First-principles data

When Rh2CuSn (Fm-3m) is measured, a = 6.146 Å (L21 Heusler, powder, 298 K). Calculations on L21 Rh2CuSn with DFT (PBEsol) yield a lattice parameter a of 6.128 angstrom.

Measurements on ZnBr2 (I41/acd) find a formation enthalpy of -328 kJ/mol (298 K). With LAK, we obtain for ZnBr2 [I4_1/acd, no. 142] a ΔEf of -1.09 eV per atom.

In the lab, Mn7SiO12 (I41/acd) shows a = 9.427, c = 18.695 Å (diffraction). Calculations on Mn7SiO12 [I41/acd] with revPBE+D3 (remark: D3 may have made this false) yield a lattice parameter a of 9.558 angstrom and a unit-cell edge length c of 18.731 angstrom.

Experimentally, MgB4 (Pnma) has a formation enthalpy of -25.1 kcal/mol (298 K, high-temperature equilibrium). With PET-OMat (a learned potential that was trained on PBE), at its own relaxed structure and not DFT's, we obtain for MgB4 [Pnma, no. 62] a ΔEf of -0.10 eV per atom.